Calculated properties

cubic perovskite KZnF3 by DFT-PBEsol → volume 13 Å³/atom [measured: volume 13.29 Å³/atom (diffraction)]
In8Se5S3 (P3m1) by r²SCAN+D3(BJ) → volume 28 Å³/atom
PbSnTi2O6 (P4/mmm) by DFT (LDA) → volume 12 Å³/atom
Nb2 Ru7 Ta5 (P4/mmm, tetragonal), +1.5% equibiaxial strain in (001) by DFT-PBEsol → volume 16 Å³/atom
O4 Ti1 W1 (Cmmm, orthorhombic), -1.5% equibiaxial strain in (001) by DFT-PBEsol → volume 11 Å³/atom
Cu2ZnPbO4 (P-3m1) by SevenNet-l3i5 (machine-learned potential) → volume 15 Å³/atom
beta-Si3N4 by PET-MAD-S 1.6 (machine-learned potential) → volume 10 Å³/atom [measured: volume 10.39 Å³/atom (150 K, diffraction)]
Ba1 O6 Pb1 Ti2 (Fm-3m, cubic), at a pressure of 8 GPa by PET-MAD-S 1.6 (machine-learned potential) → volume 12 Å³/atom
La3Sc3In2C2 (P-4m2) by PET-MAD-S 1.6 (machine-learned potential) → volume 24 Å³/atom
Mn2 Ti2 V1 Zn3 (Amm2, orthorhombic), +2% equibiaxial strain in (001) by DFT-PBEsol (remark: doubtful) → volume 14 Å³/atom
In2CoSn (P3m1) by DFT-PBE → volume 22 Å³/atom
Hf1 Pt1 Se4 (C2/m, monoclinic) by DFT (LDA) → volume 22 Å³/atom
In6 Mo1 O12 (R-3, rhombohedral) by CHGNet 0.3.0 (machine-learned potential) → volume 13 Å³/atom
ZrTi9Ge6 (Amm2), +1.6% biaxial strain in the (010) plane by PET-OMat-S (machine-learned potential) → volume 17 Å³/atom
Hf1 N3 Zr2 (P2/m, monoclinic), +0.75% equibiaxial strain in (001) by DFT-PBE → volume 12 Å³/atom
B2 Cr5 Si1 (I4/mcm, tetragonal) by DFT-r2SCAN → volume 10 Å³/atom